formula & space group & system & functional & remark & result & lab value \\
\hline
hexagonal AlPd3AgNi & P-6m2 & - & PET-OMat-S (machine-learned potential) & - & G_Hill 22.31 GPa; E_VRH 63.73 GPa; elastic constant C11 230.5 GPa; elastic constant C12 140.0 GPa; elastic constant C13 80.05 GPa; elastic constant C33 277.1 GPa & - \\
ε-Mn & - & at 10 GPa, started as hcp & MS1 & - & mean atomic volume 9.9 Å3/atom & Mn (I-43m) at ambient pressure: volume 12.20 Å³/atom (diffraction) \\
rhombohedral BiRbSTe & R3m & - & DFT (PBEsol) & - & ΔEf -0.69 eV atom⁻¹ & - \\
MoIr & Pnma & - & PET-OMAD-S (machine-learned potential) & - & ΔEf -0.30 eV atom⁻¹ & - \\
hexagonal Cu2Au3Ba & P6/mmm & - & HSEsol & doubtful: it relaxed to a cell whose proportions differ from the given one's by over 8% & bulk elastic modulus 98 GPa & - \\
trigonal TiLiK2Cl6 & P-3m1 & - & r2SCAN meta-GGA & - & maximum site-projected spin moment 0.857 μB & - \\
cubic Xe & Im-3m & +1.2% shear strain between [001] and [110] & rVV10 & - & electron effective mass 0.36 m_e & - \\
Zn4Pb3Se3Te4 & R3m & - & vdW-DF-C09 & doubtful: it includes the strain energy of another functional's geometry & ΔEf -0.26 eV atom⁻¹ & - \\
trigonal Zn3Hg3S4Te2 & P3m1 & - & PET-OMat-S (machine-learned potential) & without LO-TO splitting & ω_max(Γ) 308 1/cm & - \\
triclinic BeLi2SiTe4 & P1 & +4.5% biaxial strain in the (001) plane & sX-LDA & - & computed bandgap 0.90 eV & - \\
trigonal Sn3Cu7Co2 & P3m1 & - & TM & - & net magnetic moment μ 0.15 μB per atom & - \\
rhombohedral AlB3As4 & R3m & +2% uniaxial strain along [1-100] & HSE06 hybrid DFT & - & mean atomic volume 15.9 Å3/atom & - \\
tetragonal AlCoRuV & P4mm & - & r2SCAN meta-GGA & - & ΔEf -0.51 eV atom⁻¹ & - \\
ScPt5P & P4/mmm & - & DFT (PBEsol) & - & bulk elastic modulus 234 GPa & - \\
ecandrewsite (TiZnO3) & - & -1% uniaxial strain along [0001] & DFT (PBEsol) & - & E(ε) − E(0) 0.775 meV atom⁻¹; uniaxial stress (+ tensile, − compressive) -2.076 GPa & - \\
orthorhombic Ag3Pt5 & Amm2 & +0.5% biaxial strain in the (001) plane & r2SCAN meta-GGA & - & density of electronic states g(E) within roughly 0.2 eV on either side of the Fermi level 0.762 states/eV per atom; E(ε) − E(0) 0.754 meV atom⁻¹; half-trace of the in-plane stress tensor (compression negative) 1.492 GPa & - \\
Cs4RbKBi2 & P-6 & - & MACE-MPA-0 (machine-learned potential) & - & ΔEf -0.36 eV atom⁻¹ & - \\
zinc-blende BeSe & - & -3% biaxial strain in the (111) plane, other dimensions held & r2SCAN meta-GGA & - & computed bandgap 2.88 eV & unstrained BeSe (F-43m): band gap 4.2 eV \\
orthorhombic WNb11 & Immm & +1.5% uniaxial strain along [010] & r2SCAN meta-GGA & - & maximum distance from W to its first-shell neighbors 2.830 Å; average transverse strain -0.669 % & - \\
CdMg2ZnS4 & P3m1 & - & optPBE-vdW & - & ΔEf -1.22 eV atom⁻¹ & - \\
monoclinic Bi3As5Te6 & Pm & -2% biaxial strain in the (001) plane & DFT (PBEsol) & - & E(ε) − E(0) 5.961 meV atom⁻¹; half-trace of the in-plane stress tensor (compression negative) -1.681 GPa & - \\
orthorhombic Ca3SiO & Imma & +0.5% uniaxial strain along [010] & DFT (PBEsol) & - & E(ε) − E(0) 0.147 meV atom⁻¹; uniaxial stress (+ tensile, − compressive) 0.576 GPa & - \\
brannerite-type V2ZnO6 & - & +2% uniaxial strain along [001] & HSE12 & - & computed bandgap 4.21 eV & unstrained V2ZnO6 (C2/m): band gap 2.09 eV (powder, diffuse reflectance) \\
tetragonal Ta8Sb & I4/mmm & - & MS-B86bl & - & density of electronic states g(E) within roughly 0.2 eV on either side of the Fermi level 0.968 states/eV per atom & - \\